Calculated properties

rhombohedral CuSbOS (space group R3m, no. 160) (P = 2 GPa) was studied in PBE+U+D3, where its theoretical band gap equals 0.98 eV. tetragonal Na2Pb2Cl3I3 (space group P-4m2, no. 115) (P = 1 GPa) was studied in PBE0@PBE, where its theoretical band gap equals 3.19 eV. hexagonal BN (+1.6% strain along [1-100], no Poisson relaxation) was studied in GW (G0W0 from PBE), where its theoretical band gap equals 4.97 eV. In the lab, unstrained BN (hexagonal, P63/mmc) shows a band gap of 6.4 eV (approximate). Within DFT (PBEsol), tetragonal YAl2InN4 (space group I-4m2, no. 119) is found to have a theoretical band gap of 1.12 eV. Within HSE06@PBE, ilmenite-type CaSnO3 is found to have a theoretical band gap of 4.75 eV. When it is measured, the band gap is 4.4 eV (powder, optical absorption). orthorhombic ScCoH2 (space group Pmmm, no. 47) was studied in DFT (PBEsol), where its theoretical band gap equals 0.00 eV. α-quartz SiO2 (space group P3221) (+2.4% biaxial strain in the (10-10) plane, other dimensions held) was studied in DFT (PBE), where its theoretical band gap equals 5.46 eV. In the lab, unstrained SiO2 (quartz, P3121) shows a band gap of 9.0 eV (approximate). Within HSE06@PBE, Li6AsO5Cl (space group F-43m) (+2.25% biaxial strain in the (001) plane, other dimensions held) is found to have a theoretical band gap of 5.48 eV.